Computed values

Formula  Space group  System  Functional  Remark  Result  experimental value
α-SnS  Pnma  sheet, 1 layer  DFT (LDA)  -  calculated minimum direct band gap 1.526 eV  bulk SnS (orthorhombic, Pnma): smallest direct gap = 1.3 eV (approximate)
GaAl3N4  #156  neutral Al-site vacancy (site 1 of 3), 32-atom cell  DFT (LDA)  -  mean outward relaxation of the nearest neighbours around the defect 0.207 angstrom; max. displacement of host atoms 0.224 angstrom  -
zinc blende cadmium selenide  #216  (110) face, 8.8 Å film  MS2  -  electron affinity (EA) 4.22 eV  CdSe (hexagonal, P63mc): electron affinity = 4.95 eV
CdPb2Br6  -  two-dimensional (2D) nanosheet  DFT (PBEsol)  -  electron affinity (EA) 3.89 eV  -
indium  #225  (110) face, 10.1 Å film  DFT (PBE)  -  surface energy γ 0.35 J m-2  In (I4/mmm): mean surface energy = 0.63 J/m² (generally measured just below melting point)
ScInN2  #12  -  DFT (PBEsol)  doubtful: it includes the strain energy of another functional's geometry  formation energy from the elements -1.13 eV/atom  -
TaAsO5  #62  -  HSE06@PBE  -  calculated maximum gap around the Fermi energy 4.926 eV; calculated energy of the lowest unoccupied state relative to the highest occupied state 4.926 eV  -
SnSi5C3Ge3  #6  -  PET-OMAD-S (machine-learned potential)  -  Hill-averaged shear modulus GH 70.45 GPa; Hill-averaged Young's modulus 175.1 GPa  -
GaAl2P3  #21  neutral Al-site vacancy (site 3 of 3), 24-atom cell  DFT (PBEsol)  -  calculated maximum gap around the Fermi energy 1.180 eV; calculated energy of the lowest unoccupied state relative to the highest occupied state 0.000 eV  -
K2Sn2CTe  P3m1  -  DFT (PBEsol)  -  near-Fermi-level density of states (DOS, window half-width ≈ 0.2 eV) 0.770 states/eV per atom; Hill-averaged shear modulus GH 18.91 GPa; Hill-averaged Young's modulus 47.36 GPa; C11 70.29 GPa; C12 18.89 GPa; C13 13.47 GPa  -
Cs2PtC2  P-3m1  (11-20) surface, 8.4 Å film  HSE06@PBE  -  electron affinity (EA) 1.40 eV  -
InFeO3  #194  -  DFT (PBEsol)  -  a-axis length 3.306 angstrom; c-axis lattice parameter 11.81 angstrom  a = 3.327, c = 12.175 Å (296 K, diffraction)
tin tungstate  #109  -  DFT (r2SCAN)  -  average volume per atom 12.0 Å³ per atom  SnWO4 (Pnna): volume = 13.65 Å³/atom (diffraction)
ScAl2N3  #186  substitutional Hg on the Sc site, 1 in 6  DFT (LDA)  -  total magnetic moment per cell 0.955 μB; highest spin moment of any atom 0.153 μB  -
niobium monosulfide  #187  (11-20) face, 9.8 Å film  DFT (PBEsol)  -  calculated VBM–CBM gap 0.00 eV  -
indium monoselenide  #160  two-dimensional (2D) nanosheet, 3 layers  PBE+D3(BJ)  -  electron affinity (EA) 4.65 eV  InSe (layered, R3m): electron affinity = 4.45 eV (few layers)
MgTe  -  (10-10) film, about 12 Å thick, with S for the outermost Te  PBE+D3+SOC  -  calculated minimum direct band gap 2.231 eV  -
MoReSn2S8  #25  substitutional Bi on the Sn site (site 2 of 2), 1 in 4  DFT (LDA)  -  near-Fermi-level density of states (DOS, window half-width ≈ 0.4 eV) 0.380 states/eV per atom  -
AuCu2Sn3  #12  (100) face, 10.9 Å film  DFT (LDA)  -  surface energy γ 1.10 J m-2  -
galena (lead(II) sulfide)  -  -  DFT (LDA)  -  average volume per atom 25.0 Å³ per atom  volume = 26.15 Å³/atom (diffraction)
HfTiSi2  #26  (010) face, 5.1 Å film  RPBE  -  work function Φ 3.75 eV  -
Ga3As2P  I-4m2  (100) surface, 6.0 Å film  r2SCAN+rVV10  -  electron affinity (EA) 4.87 eV  -
Cd2NF  R-3m  -  DFT (PBEsol)  -  a-axis length 3.459 angstrom; c-axis lattice parameter 16.63 angstrom; calculated density 7.453 g cm⁻³; mean nearest-neighbour (NN) spacing 2.377 angstrom; shortest interatomic distance 2.316 angstrom  -
Zn2STe  #156  (11-20) face, 4.0 Å film  vdW-DF2  -  E_vac − E_VBM 5.97 eV  -
FeCoNi2  #47  (110) face, 6.0 Å film  DFT (PBEsol)  -  near-Fermi-level density of states (DOS, window half-width ≈ 0.2 eV) 1.049 states/eV per atom; spin polarisation in the vicinity of the Fermi level -64.95 %; highest spin moment of any atom 2.813 μB  -
Mo4SSeTe6  #6  substitutional Bi on the Mo site (site 1 of 4), 1 in 8  DFT (LDA)  doubtful  total magnetic moment per cell 0.091 μB; highest spin moment of any atom 0.040 μB  -
WMoSTe3  P-3m1  neutral W vacancy, 36-atom cell, from the pure elements  PET-OMat-S (machine-learned potential)  doubtful: it includes the strain energy of another functional's geometry  defect formation enthalpy ΔHf 1.94 eV  -
HgZnSe2  #156  (11-20) face, 8.3 Å film  revPBE  -  E_vac − E_VBM 5.51 eV  -
Co3ZnF8  P2/m  -  DFT (PBE)  -  highest spin moment of any atom 2.641 μB  -
CdZn3Se3Te  Pmm2  Cl substituting for Se (site 2 of 3), 1 in 12  DFT (PBE)  -  a-axis length 4.239 angstrom; cell parameter along the b axis 4.231 angstrom; c-axis lattice parameter 12.02 angstrom; avg. dopant–NN distance (4 neighbors) 2.763 angstrom; ΔV_atom/V_atom 1.587 %  -
PZT 50/50  #38  -  DFT (PBEsol)  -  calculated VBM–CBM gap 2.16 eV  -
cristobalite-type aluminium phosphate  #82  (100) face, 10.2 Å film  PBE0@PBE  -  E_vac − E_VBM 10.15 eV  -